We ran DFT-PBEsol on MgTe (space group Fm-3m) and found that its K0 is 50 GPa. We ran DFT-PBE on wurtzite AlN (space group P63mc) (biaxially strained by +2% in the (0001) plane, cell otherwise fixed) and found that its electron band mass is 0.28 m_e. We ran PET-OMAD-S (machine-learned potential) on GaBPSb (space group P3m1) (+1% (0001) biaxial strain) and found that its κl,avg (300 K) is 53.76 W/m·K, its in-plane (⊥ c) lattice thermal conductivity at 300 K is 59.93 W/m·K, its lattice contribution to the c-axis thermal conductivity at 300 K is 41.42 W/m·K and its average lattice thermal conductivity of the isotopically pure crystal at 300 K is 56.38 W/m·K. Measurements on unstrained SnS2 (P-3m1) find a smallest direct gap of 2.88 eV (optical measurement). When berndtite (SnS2) (space group P-3m1) (+1.6% (0001) biaxial strain) is calculated with HSE06@PBE, the calculated minimum direct band gap is 2.138 eV. Measurements on unstrained CaSe (Fm-3m) find a smallest direct gap of 4.9 eV. We ran GW (G₀W₀@PBE) on rock-salt CaSe (space group Fm-3m) (-1.2% biaxial strain in the (001) plane) and found that its calculated minimum direct band gap is 4.544 eV. When AuSb2 (space group Pa-3) is calculated with PET-OMAD-S (machine-learned potential) (remark: without LO-TO splitting), the top zone-centre optical mode is 158 cm⁻¹. We ran DFT-PBEsol on MgAl2O4 spinel (space group Fd-3m) (-1% uniaxial strain along [001]) and found that its strain energy is 0.495 meV/atom and its axial stress under uniaxial loading (tensile positive) is -1.515 GPa. When CdCl2 (space group Pnnm) is calculated with DFT (LDA), the shear modulus (VRH average) is 13.50 GPa, the Young's modulus E in the Hill approximation is 36.80 GPa, the Poisson's ratio (Voigt–Reuss–Hill average) is 0.363, the isotropic aggregate VP is 3.808 km/s and the vt (polycrystal) is 1.767 km/s. When c-BP (under 6 GPa) is calculated with TPSS, the direction-averaged hole mass mh (harmonic mean) is 0.292 m_e. When KTaO3 (Pm-3m) is measured, the highest zone-centre phonon is 838 cm⁻¹ (cubic perovskite, 232 K, infrared reflectance). When cubic KTaO3 is calculated with DFT-PBEsol (remark: without LO-TO splitting), the top zone-centre optical mode is 533 cm⁻¹. Measurements on AgI (P63mc) at ambient pressure find a volume of 34.03 Å³/atom (diffraction). We ran DFT-r2SCAN on β-AgI (under 4 GPa) and found that its average volume per atom is 31.9 Å3/atom. When 2H-Si0.5Ge0.5 is calculated with DFT (LDA), the heat of formation is 0.03 eV atom⁻¹. We ran DFT-PBEsol on CsCl-type RhAl (under 4.5 GPa) and found that its calculated band-gap energy is 0.00 eV. We ran DFT-PBEsol on ordered Sr0.5Ca0.5S (space group P4/mmm) and found that its shear modulus (VRH average) is 37.47 GPa, its Young's modulus E in the Hill approximation is 92.17 GPa, its maximum phonon frequency at Γ (simulation cell) is 251.7 cm⁻¹, its E_mix (ref. CaS and SrS, both Fm-3m) is 30.07 meV/atom, its Poisson's ratio (Voigt–Reuss–Hill average) is 0.230 and its isotropic aggregate VP is 5.754 km/s. When Tl3VSe4 (space group I-43m) is calculated with PET-MAD-S 1.6 (machine-learned potential), the average volume per atom is 30.1 Å3/atom. When YScInN3 (space group I4mm) is calculated with DFT-PBEsol, the average volume per atom is 12.8 Å3/atom.